First-principles data

Compound, Symmetry, System, Method, Remark, Result, measured
Al3GaO6, Cm, -, PW91, -, CBM effective mass 0.34 m0, -
Hf2S2SeTe, -, "atomically thin sheet, +2.4% in-plane biaxial strain", DFT (PBEsol), -, electron affinity (EA) 4.8 eV, -
cadmoselite (cadmium selenide), -, -, MS2, -, average volume per atom 29 Å³ per atom, volume 28.05 Å³/atom (diffraction)
TiWO4, Imm2, -, DFT (PBEsol), -, DOS within ~0.2 eV of EF 0.292 states/eV per atom; Hill shear modulus 32.50 GPa; Hill-averaged Young's modulus 86.79 GPa; ν (Hill average) 0.335; longitudinal acoustic velocity (polycrystalline average) 5.071 km/s; shear sound speed (polycrystalline) 2.524 km/s, -
RuHfSr2O6, C2/m, -, vdW-DF2, -, magnetic moment 0.2 μB per atom, -
FeMnIn2O6, P-6m2, -, PET-OMat-S (machine-learned potential), -, Hill shear modulus 61.59 GPa; Hill-averaged Young's modulus 163.8 GPa; single-crystal elastic constant C11 233.6 GPa; single-crystal elastic constant C12 148.4 GPa; single-crystal elastic constant C13 107.5 GPa; single-crystal elastic constant C33 249.2 GPa, -
ReMo2NbS8, P-6m2, "+1.6% equibiaxial strain in (0001), other strain components zero", PBE+D3(BJ), -, magnetic moment 0.0 μB per atom, -
wurtzite AlSb, P63mc, -, DFT (r2SCAN), -, average volume per atom 30 Å³ per atom, AlSb (F-43m): volume 28.86 Å³/atom (diffraction)
BST50 (BaSrTi2O6), Pmm2, under uniaxial strain of +2.4% in the [001] direction, DFT (r2SCAN), -, lattice parameter a 3.913 Å; cell length b 5.625 Å; lattice constant c 5.761 Å; density ρ 5.457 g cm⁻³; mean distance to the closest neighbouring atom 2.063 Å; shortest O–neighbor distance in the first coordination shell 1.865 Å, -
Fe3Ru3Y2Si4, P2/m, -, PET-OMat-S (machine-learned potential), -, average volume per atom 15 Å³ per atom, -
Cd3HgS4, P3m1, -, Stillinger-Weber (force field), -, average volume per atom 25 Å³ per atom, -
gallium antimonide (GaSb), -, -, DFT (PBEsol), -, empirically estimated Vickers hardness 4.605 GPa; longitudinal acoustic velocity (polycrystalline average) 4.052 km/s; shear sound speed (polycrystalline) 2.340 km/s; Debye temperature (elastic) 253.1 K, "Knoop hardness 4.4 GPa, longitudinal speed of sound 4.26 km/s (298 K), transverse speed of sound 2.52 km/s, Debye temperature 266 K (referred to 0 K)"
TaTi3Si3Ge, Pmm2, +2.4% biaxial strain in the (001) plane, DFT (PBEsol), -, average volume per atom 15 Å³ per atom, -
ZnGeSn2N4, I-4, -2.4% equibiaxial strain in (001), PBEsol+D3, -, DOS within ~0.2 eV of EF 0.226 states/eV per atom, -
LiH2OCl, Cmcm, -0.75% equibiaxial strain in (100), DFT (PBE), -, CBM effective mass 0.47 m0, -
lonsdaleite silicon, -, +1.5% equibiaxial strain in (0001), EDIP (force field), -, average volume per atom 20 Å³ per atom, "unstrained Si (Fd-3m): volume 20.02 Å³/atom (298 K, diffraction)"
fluorite-type tin dioxide, -, -, PET-OMAD-S (machine-learned potential), -, average volume per atom 11 Å³ per atom, SnO2 (P42/mnm): volume 11.92 Å³/atom (diffraction)
Al3Sc2Y2N7, R-3m, -, DFT (LDA), doubtful: it includes the strain energy of another functional's geometry, formation enthalpy -1.8 eV per atom, -
BaPbO3, Imma, -1% uniaxial strain along [100], DFT (LDA), -, ΔE vs. the undeformed cell 0.863 meV/atom; applied uniaxial stress (σ > 0 for tension) -1.658 GPa, -
tetragonal bismuth oxychloride, -, under uniaxial strain of +2% in the [001] direction, PBE+D3(BJ), -, lowest Γ-point phonon frequency excluding acoustic modes (imaginary reported as negative) 69.24 1/cm; average high-frequency dielectric constant 6.033; static refractive index n(0) averaged over directions 2.456; Δn (ne − no) -0.310, "unstrained BiOCl (bismoclite, P4/nmm): size of the birefringence 0.03 (at 589 nm); unstrained BiOCl (tetragonal, E0_1 type, P4/nmm): refractive index 2.15 (at 589 nm)"
tetragonal MnCuAs, P4/nmm, -3% equibiaxial strain in (001), DFT (PBE), -, magnetic moment 0.0 μB per atom, -
niobium monoxide (NbO), Pm-3m, -, DFT (r2SCAN), -, average volume per atom 13 Å³ per atom, volume 12.44 Å³/atom (diffraction)
AuLuGe, P63mc, -, PET-MAD-S 1.6 (machine-learned potential), -, formation enthalpy -0.8 eV per atom, -
Tl2ClBr, P4/mmm, -, DFT (PBEsol), -, formation enthalpy -0.9 eV per atom, -